Computed values

When a neutral iron-on-manganese antisite defect (Fe_{Mn}) in MnFeNi6 (space group #225) (32-atom supercell) is calculated with DFT (PBEsol), the average outward relaxation of the first-neighbor shell around the defect is -0.014 Å and the maximum host-atom displacement Δr_max is 0.014 Å.

We ran PET-OMat-S (machine-learned potential) on In2CTe(11-20) (space group #160) (3.9-Å-thick slab) and found that its surface formation energy is 0.3 J/m^2.

When Na3PN2O6 (space group #44) is calculated with DFT (PBEsol), the density is 2.191 g/cm^3, the mean NN distance is 1.611 Å, the a-axis lattice constant is 5.581 Å, the b is 10.50 Å, the c lattice constant is 5.793 Å and the mean nearest-neighbour (NN) distance of nitrogen for a coordination number of 2 is 1.268 Å.

We ran HSE03 on a sheet of BiSbSe2Te (space group R3m) (3 layers) and found that its computed electronic band gap is 0.7 eV. Experimentally, bulk BiSbSe2Te (tetradymite solid solution, R-3m) has a band gap of 0.3 eV (77 K, scanning tunneling spectroscopy).